Computed values

At the LDA level, a sheet of BP (P63/mmc) (2 layers) (remark: doubtful: the gap is so narrow that the bands may be inverted) shows an average electron effective mass of 0.05 m_0.
According to PBE, delafossite PtCoO₂ (-2.25% biaxial strain in the (0001) plane, indexed on the ordered cell) has a DOS near E_F (about ±0.4 eV) of 0.252 states/eV per atom.
At the HSE06@PBE level, CdMgZn₂Se₂Te₂ (Cmm2, No. 35) shows a calculated widest band gap in the vicinity of the Fermi level of 1.689 eV and a calculated highest occupied to lowest unoccupied eigenvalue gap of 1.689 eV.
At the LDA level, the (110) surface of CuGaAl (F-43m) (6.1 Å film) (remark: doubtful: it includes the strain energy of another functional's geometry) shows an E_surf of 1.37 J m⁻².
According to PBE, rock salt CeS has an average band velocity magnitude at E_F of 1.227 10⁵ m/s.
At the PBE level, Ga₂AlP₃(11-20) (P3m1, No. 156) (5.8 Å thick layer) shows an electron affinity χ of 4.99 eV.
At the AM05 level, a neutral Si antisite on the Sn site (SiSn) (site 3 of 5) in SiSn (Cm, No. 8) (calculated in a cell of 30 atoms) shows a DOS near E_F (about ±0.4 eV) of 0.098 states/eV per atom.
Measurements on bulk C (diamond, Fd-3m) find a smallest direct gap of 7.5 eV (approximate). According to PBE+D2, C(1 1 1) (Fd-3m, No. 227) (12.3-Å-thick slab passivated with hydrogen) has a calculated min. direct gap of 2.715 eV.
At the PBEsol level, BaLaBiCl₈ (C2, No. 5) (remark: doubtful) shows an average electron effective mass of 1.05 m_0.
According to PBE, a neutral Al vacancy in a sheet of MgAl2H8 (44-atom cell) has a calculated widest band gap in the vicinity of the Fermi level of 1.622 eV and a calculated highest occupied to lowest unoccupied eigenvalue gap of 1.622 eV.
When bulk BN (h-BN, P63/mmc) is measured, the band gap is 5.9 eV (approximate). According to LDA, the (11-20) surface of w-BN (P63mc) (3.8 Å film) has a calculated energy band gap of 2.08 eV.
According to PBE, CdHgZnSe₃(11-20) (P3m1, No. 156) (6.3 Å thick layer) has an ionisation energy of 5.54 eV.
At the r2SCAN level, the (11-20) surface of CdHgSSe (R3m) (8.5 Å film) shows a calculated energy band gap of 1.35 eV.
According to r2SCAN+D3(BJ), HfZrGe₂O₈ (Pm, No. 6) has an atomic volume of 11.2 A^3/atom.
At the PBEsol level, α-Ti(0001) (13.8 Å thick layer) shows a DOS near E_F (about ±0.2 eV) of 1.456 states/eV per atom.
According to PBEsol, a neutral vacant P site (VP) (next to 3 Al and 1 In) in CuPt-ordered InAlP₂ (R3m, No. 160) (calculated in a cell of 28 atoms) has a net spin magnetization integrated over the cell of 0.997 μ_B and a maximum spin magnetic moment on a single atom of 0.042 μ_B.
At the RPBE level, Ca₄SiGe (P4/mmm, No. 123) shows a calculated min. direct gap of 0.510 eV.
Experimentally, Mo2S3Se (alloy, P63/mmc) has an optical gap of 1.79 eV (1 layer, photoluminescence). At the HSE06@PBE level, a freestanding sheet of Mo₂S₃Se (P2₁/m, No. 11) (1L) shows a calculated energy band gap of 2.28 eV.
At the r2SCAN+rVV10 level, a Hg-for-Ga substitution (HgGa) in Cu₆GaSn (P-6m2, No. 187) (site fraction 1/6) (remark: doubtful: it includes the strain energy of another functional's geometry) shows a substitutional energy of 0.64 eV.
According to PET-OMat-S (machine-learned potential), a neutral Li vacancy (site 2 of 2) in Li3BS3 (Pnma) (28-atom cell, from the pure elements) has a formation enthalpy of 2.83 eV.
According to r2SCAN, CoAgCu (P3m1, No. 156) (remark: not the ground state) has a DOS near E_F (about ±0.4 eV) of 0.579 states/eV per atom, a spin polarisation of the electronic states near the Fermi level of -54.89 % and a maximum spin magnetic moment on a single atom of 1.999 μ_B.
According to SevenNet-l3i5 (machine-learned potential), Ge₂SiC(11-20) (R3m, No. 160) (5.3 Å thick layer) has an E_surf of 0.60 J m⁻².
At the MACE-MPA-0 (machine-learned potential) level, a neutral Bi vacancy in Li2NbBiO6 (R3) (40-atom cell, from the pure elements) shows a formation enthalpy of 4.98 eV.
At the PBE+D3(BJ) level, a neutral Cl vacancy (2-fold site) in ZrCl4 (P2/c) (30-atom cell) shows an average outward breathing displacement of the defect's nearest neighbours of 0.320 Å and a displacement d_max of the most displaced host atom of 0.383 Å.